First-principles data

| compound | symmetry | expt. | theory | remark | result |
|---|---|---|---|---|---|
| FrTl2TaO4 | No. 121 | - | DFT-HSE06 | - | formation energy -1.78 eV per atom |
| CsSiS3 | No. 2 | - | DFT-PBEsol | - | bulk modulus 24 GPa |
| ordered AlP0.5As0.25Sb0.25 | No. 156 | - | PET-OMat-S (machine-learned potential) | - | elastic constant C44 31.55 GPa; Poisson's ratio (Hill average) 0.273; Vickers hardness (empirical estimate) 5.300 GPa; longitudinal speed of sound in a polycrystal 5.906 km/s; transverse speed of sound in a polycrystal 3.302 km/s; elastic Debye temperature 381.3 K |
| Ti2TaAl5 | Pmm2 | - | DFT-HSE06 | - | elastic Debye temperature 531.3 K |
| NbOI2 | No. 12 | - | MACE-MPA-0+D3(BJ) (machine-learned potential) | - | highest zone-centre vibration of the computed cell 339.6 cm⁻¹ |
| MnSe2 | P63/mmc | MnSe2 (P-3m1): saturation moment per atom 1.3 μB (monolayer, film, approximate, MBE-grown on GaSe-seeded GaAs) | r²SCAN+rVV10 | not the ground state | net magnetic moment 1.00 μB per atom |
| In4Te3 | R-3m | In4Te3 (Pnnm): volume 31.62 Å³/atom (diffraction) | r²SCAN+SOC | - | volume 30.7 Å³ per atom |
| Lu2Sc3In2N7 | No. 160 | - | DFT-r2SCAN | without LO-TO splitting | highest zone-center phonon frequency 635 cm⁻¹ |